We ran r2SCAN meta-GGA on C1b MnCoSb and found that its shear modulus is 61 GPa and its Young's modulus is 153 GPa. When NiAs-type TiSe is calculated with r2SCAN meta-GGA, the largest atomic moment is 1.02 μB, the magnetisation is 0.00 T, the size of the spin polarisation at Fermi level is 0.00 % and the lead of parallel spins over the best other order is -57 meV per magnetic atom. We ran r2SCAN meta-GGA on K$_{2}$LiCrH$_{6}$ (space group P$\bar{3}$m1) and found that its net moment is 0.00 μB/atom. We ran r2SCAN meta-GGA on the (111) face of YCoSi$_{2}$ (space group Cmcm) (NSP calculation) and found that its work function is 4.25 eV. When Mg$_{4}$Co$_{8}$Si$_{16}$O$_{39}$(OCN)F$_{9}$ (space group P1) is calculated with r2SCAN+U+rVV10 (remark: the magnetic order is undecided), the largest atomic moment is 2.64 μB, the magnetisation is 0.25 T and the lead of parallel spins over the best other order is 0.0 meV per magnetic atom. When ScSb (space group P6$_{3}$/mmc) is calculated with r2SCAN meta-GGA, the energy of formation is -1.12 eV/atom. In experiments on ScSb (Fm-3m), the formation enthalpy is -224 kJ/mol (298 K, direct synthesis calorimetry). When Pd$_{4}$SnH$_{2}$ (space group C2) is calculated with r2SCAN meta-GGA, the shear modulus is 43 GPa and the Young's modulus is 117 GPa. When Mg$_{3}$MoO$_{6}$ (space group R3) (NSP calculation) is calculated with r2SCAN+U, the density is 4.20 g/cm³. When NiOsO$_{4}$ (space group I4$_{1}$md) is calculated with r2SCAN+U, the energy of formation is -1.21 eV/atom. We ran r2SCAN+U on Y$_{2}$CuFeO$_{5}$ (space group Pmn2$_{1}$) and found that its energy of formation is -2.76 eV/atom. We ran r2SCAN+U on BaMnO2 (space group P3121) and found that its density is 5.31 g/cm³ and its energy above competing phases is -2 meV/atom. When the (100) face of Ni$_{3}$CoO$_{4}$ (space group I4/mmm) is calculated with r2SCAN meta-GGA, the surface energy is 1.08 J/m2.